DFT results

crystal; space group; case; method; remark; volume [Å³/atom]; measured
FeCoPdB; I4̄; -; PBE; -; 10.8; -
TiCr₃O₆; R3; +1% uniaxial strain along [1-100]; PBEsol; -; 9.6; -
Ga₃AlN₃As; P3m1; -; LDA; -; 13.4; -
IrFe₂Pt; P4/mmm; -; SevenNet-l3i5 (machine-learned potential); -; 13.7; -
La2NiTiO6; Fm-3m; -; MACE-MPA-0 (machine-learned potential); not the ground state; 12.2; -
silver indium selenide; I4/mcm; -; PW91; -; 24.4; AgInSe2 (I-42d): volume 27.27 Å³/atom (diffraction)
ordered MgSn₀.₅Si₀.₅O₃; R3; -; PBE; -; 10.3; -
ZrNb2V3N6; P3m1; +1% uniaxial strain along [0001]; PBE; -; 10.0; -